DFT results

cubic Lu2O3 by RPBE -> volume 14.6 Å^3/atom [experiment: volume 14.04 Å³/atom (diffraction)]